DFT results

* GaAlNAs (P2221): PBEsol calculated energy gap 0.00 eV
* CuAgIn₄ (P4/mmm, tetragonal): HSEsol calculated energy gap 0.00 eV
* A15 Mo₃Ir, 7.5 GPa: AM05 calculated energy gap 0.00 eV; vs expt.: Mo3Ir (Pm-3n) at ambient pressure: band gap 0 eV (a metal, no gap)
* 2H-MoTe₂, ε_[0001] = -1%, uniaxial: HSE06 calculated energy gap 1.12 eV; vs expt.: unstrained MoTe2 (2H hexagonal, P63/mmc): band gap 0.83 eV
* Sr₃ZnMg₃Si₂ (P6̄2m, hexagonal), fixed Sr₃ZnAl₃Si₂ cell: HISS calculated energy gap 0.00 eV
* La₂CoGe (R3m, rhombohedral): HSE06 calculated energy gap 0.00 eV
* Ti₄Ni₄In₂BiSb (I4̄, tetragonal), biaxially strained by -0.5% in the (001) plane: HSEsol calculated energy gap 0.58 eV
* Y₂AuAg₃ (P4mm, tetragonal): PBEsol calculated energy gap 0.00 eV
* LaAgSb₂ (P4/nmm, tetragonal): HSE06 calculated energy gap 0.00 eV; vs expt.: band gap 0 eV (a metal, no gap)
* NiRhF6 (R-3), +2.4% biaxial strain in the (0001) plane, other dimensions held: sX-LDA calculated energy gap 2.76 eV
* CsBrF2 (R-3m), -0.75% biaxial strain in the (0001) plane: vdW-DF-C09 calculated energy gap 2.74 eV
* RbNaH₂Cl₄ (I422, tetragonal): DD-RSH-CAM+SOC calculated energy gap 8.37 eV
* 4H-SiC, biaxially strained by +0.5% in the (101̄0) plane: r2SCAN calculated energy gap 2.53 eV; vs expt.: unstrained SiC (4H polytype, P63mc): band gap 3.26 eV
* Mg2CdZnSe2S2 (C2): r2SCAN calculated energy gap 2.53 eV
* In₄AsP₂Te (Cmmm, orthorhombic): r2SCAN calculated energy gap 0.00 eV
* BeZn₂S₃ (Imm2, orthorhombic), 9 GPa: TM calculated energy gap 2.78 eV